Computed values

compound, symmetry, method, mean atomic volume [Å³ per atom], observed
Sn2SO3, "R-3m, rhombohedral", r²SCAN+D3(BJ), 16.3, -
rock-salt HfN, Fm-3m, PBE, 11.8, volume 11.53 Å³/atom (diffraction)
ordered Mg2.5Zn0.5SiO5, "C2/m, monoclinic", SevenNet-l3i5 (machine-learned potential), 10.8, -
high-temperature clinoenstatite (magnesium metasilicate), "C2/c, monoclinic", rigid-ion Morse (force field), 11.0, MgSiO3 (Pbca): volume 10.42 Å³/atom (diffraction)
MoSBr, "F-43m, cubic", PBE, 21.2, -
ordered Na0.5Li0.5NbO3, "R3, rhombohedral", MACE-MPA-0 (machine-learned potential), 12.0, -
Al4As2S3, "P-6m2, hexagonal", PBE+D3, 19.7, -
Al2B2PN3, P-6m2, LDA, 11.4, -
SnMoS4, C2/m, PBE+D3(BJ), 20.0, -
BaSrH3NO6, P-6, PBE+D3(BJ), 12.3, -
Cd2MgO3, "Cm, monoclinic", SevenNet-l3i5 (machine-learned potential), 15.5, -
C11b Cr2Al, I4/mmm, PBEsol, 12.2, -
ordered Al0.75In0.25N, "Cm, monoclinic", MACE-MPA-0 (machine-learned potential), 11.9, -
Al3ZnC3, "R3m, rhombohedral", PBEsol, 11.7, -
Cd4ZnMgO6, "C2, monoclinic", SevenNet-0+D3(BJ) (machine-learned potential), 15.0, -
ScGaB2N4, C2, PBEsol, 8.5, -